Calculated properties

compound & space group & system & theory & remark & highest-frequency Γ mode without LO–TO splitting [cm^-1] & experiment \\
\hline
LaPd2P2 & I4/mmm & - & GGA-PBE & without LO-TO splitting & 372 & - \\
cubic BaTiO$_{3}$ & No. 221 & - & PET-MAD-S 1.6 (machine-learned potential) & without LO-TO splitting & 458 & BaTiO3 (P4mm): highest zone-centre phonon 515 cm⁻¹ (single crystal, Raman) \\
PbSnSSe & No. 25 & applied [010]–[100] shear of +4.5% & SevenNet-l3i5 (machine-learned potential) & without LO-TO splitting & 163 & - \\
SnZrO$_{3}$ & No. 99 & - & MACE-MPA-0 (machine-learned potential) & without LO-TO splitting & 575 & - \\
LiAlO2 & Cmmm & on the lattice of LiGaO2 & GGA-PBE & without LO-TO splitting & 678 & - \\
cubic Laves phase Au$_{2}$Na & - & at the lattice parameters of Au$_{2}$Bi & MACE-MPA-0 (machine-learned potential) & without LO-TO splitting & 156 & - \\
SnTiSi$_{2}$O$_{8}$ & No. 47 & at the lattice parameters of SnGeSi$_{2}$O$_{8}$ & GGA-PBE & without LO-TO splitting & 904 & - \\
stannite-type Cu$_{2}$CdSiTe$_{4}$ & - & 2 GPa & SevenNet-0+D3(BJ) (machine-learned potential) & doubtful: it relaxed to a cell whose proportions differ from the given one's by over 8%; without LO-TO splitting & 335 & - \\
ordered InP$_{0.5}$As$_{0.25}$Sb$_{0.25}$ & No. 115 & (001) plane strained biaxially by +1.5% & r²SCAN & without LO-TO splitting & 301 & - \\
rock-salt TiN & - & (001) plane strained biaxially by +1.5% & PET-OMAD-S (machine-learned potential) & without LO-TO splitting & 549 & - \\
NbSe$_{2}$ & - & two-dimensional (2D) nanosheet, +1.5% in-plane uniaxial strain perpendicular to the shortest lattice vector & MACE-MPA-0 (machine-learned potential) & without LO-TO splitting & 288 & - \\
MoSe$_{2}$ & - & two-dimensional (2D) nanosheet, biaxial in-plane strain ε = -1% & RPBE & without LO-TO splitting & 332 & - \\
Ag5Cl3I2 & Immm & - & GFN1-xTB (tight binding) & without LO-TO splitting & 183 & - \\
MoReS$_{4}$ & - & two-dimensional (2D) nanosheet & MACE-MPA-0 (machine-learned potential) & without LO-TO splitting & 439 & - \\
CsLaSb$_{2}$O$_{7}$ & No. 123 & - & SevenNet-l3i5 (machine-learned potential) & without LO-TO splitting & 804 & - \\
IrSe2 & P-3m1 & - & PBE+D3(BJ) & without LO-TO splitting & 219 & - \\